Calculated properties

Eu3 Pd2 (No. 148) / r²SCAN / volume 27.6 Å³ per atom [observed: volume = 28.34 Å³/atom (diffraction)]
YMnSi (P4/nmm) / r2SCAN+rVV10 / volume 19.1 Å³ per atom